DFT results

At the r2SCAN+D3(BJ) level, monoclinic Al2GaInSe6 (Cm) (remark: doubtful) shows a hole mass (harmonic mean over directions) of 0.763 m_e.

At the HSE06 hybrid DFT level, tetragonal Al8GaInN10 (P4/m) shows an energy of mixing from GaAl4N5 and InAl4N5 in the I4/m structure of 11.14 meV/atom.

At the HSE06 hybrid DFT level, Br substituting for O in akimotoite (MgSiO3) (R-3) (2.38% Br) shows a lattice constant a of 4.784 Å, a lattice constant c of 13.78 Å, a mean distance from the doped site to its 3 nearest neighbours of 2.396 Å and a change in volume per atom of 4.854 %.

At the HSE06 hybrid DFT level, the point defect Ti_{Sc} in orthorhombic CrScMgS4 (Imma) (1 in 4) shows a computed gap between filled and empty levels of 1.648 eV, a net spin moment of the cell of 13 μB and a largest spin moment on one atom of 2.991 μB.

According to DFT (PBEsol), the point defect Sc_{La} in rhombohedral CuLaO3 (R-3c) (1 in 8) has a density of states within about 0.4 eV of the Fermi level of 0.278 states/eV per atom.

At the DFT (PBEsol) level, monoclinic WO2 (P2_1/c) shows a volume of 10 Å³/atom. In experiments on WO2 (P21/c), the volume is 11.09 Å³/atom (diffraction).

At the rev-vdW-DF2 level, Zr2SiAsTe2 (P-4m2) shows a volume of 23 Å³/atom.

At the PET-OMAD-S (machine-learned potential) level, tetragonal Pt2BaAs (I-42d) shows a volume of 27 Å³/atom.

At the PET-OMat-S (machine-learned potential) level, the point defect V_{Ge}^0 in cubic Co7Ti4Ge6 (Im-3m) (34-atom cell, from the pure elements) shows a formation energy of 2.6 eV.

At the GFN1-xTB (tight binding) level, cubic B4As3P (P-43m) shows a hole mass (harmonic mean over directions) of 0.207 m_e, a shear modulus (Hill average) of 129.8 GPa, a Young's modulus (Hill average) of 305.1 GPa, a highest zone-centre vibration of the computed cell of 721.9 cm⁻¹, an energy of mixing from BP and BAs in the F-43m structure of 9.453 meV/atom and a Poisson's ratio (Hill average) of 0.175.

At the r2SCAN+SOC level, a (1 0 1) slab of tetragonal Ag2Pt3 (I4/mmm) (8.3 Å film) shows a density of states within about 0.2 eV of the Fermi level of 0.763 states/eV per atom.

According to HSE12s, the (11-20) surface of UCu2As2 (P-3m1) (4.0 Å film) has a largest spin moment on one atom of 1.950 μB.

According to r2SCAN+D3(BJ), the point defect Lu_{Y}^0 (site 1 of 2) in trigonal LuY2La3O9 (P3m1) (30-atom cell, from the pure elements) has a formation energy of 0.2 eV.

According to r2SCAN+D4, monoclinic La8P4SeS2 (C2/m) has a volume of 29 Å³/atom.

According to r2SCAN meta-GGA, orthorhombic SnGa3Au4Ba2 (C222) has a lattice constant a of 6.700 Å, a lattice constant b of 6.721 Å and a lattice constant c of 10.53 Å.

At the r2SCAN+SOC level, the point defect Nb_{Hf} in hexagonal InHf2N (P6_3/mmc) (1 in 16) shows a density of states within about 0.4 eV of the Fermi level of 0.337 states/eV per atom.

According to r2SCAN meta-GGA, a (0001)-oriented film of PdCo (about 8 Å thick ({111} on the underlying cubic axes)) has a net magnetic moment of 1.1 μB/atom.

At the HSE06 hybrid DFT level, the point defect Ni_{Ti} in tausonite (TiSrO3) (7.14% Ni) shows a lattice constant a of 3.884 Å, a mean distance from the doped site to its 6 nearest neighbours of 1.887 Å and a change in volume per atom of -0.829 %.

According to HSE06 hybrid DFT, the point defect Pd_{Ti} in rock-salt TiN (3.7% Pd) (remark: doubtful: the cells may differ in a second way, such as a distortion that only some of them made, so their differences needn't come from the stated change) has a density of states within about 0.4 eV of the Fermi level of 0.257 states/eV per atom.

At the HSE06 hybrid DFT level, the point defect Ag_{Sc}^0 in tetragonal AgNiSc2 (P4/mmm) (32-atom cell) shows a density of states within about 0.4 eV of the Fermi level of 0.537 states/eV per atom.

According to r2SCAN+SOC, tetragonal Sn3AuBa (I4mm) (remark: doubtful: it includes the strain energy of another functional's geometry) has a formation energy of -0.6 eV/atom.

At the DFT-LDA level, a (0 0 1) slab of tetragonal Na3SbS4 (10.8 Å film) shows an electron affinity of 4.2 eV.

At the DFT (PBEsol) level, Ga substituting for Zn in BaZnSe2 (P42/m) (1 in 8) shows a substitution energy of 1.3 eV.

At the r2SCAN+D3(BJ) level, the point defect V_{F}^0 (6-fold site) in rhombohedral LaF2I (R-3m) (32-atom cell) shows a computed widest gap near the Fermi level of 2.148 eV and a computed gap between filled and empty levels of 1.064 eV.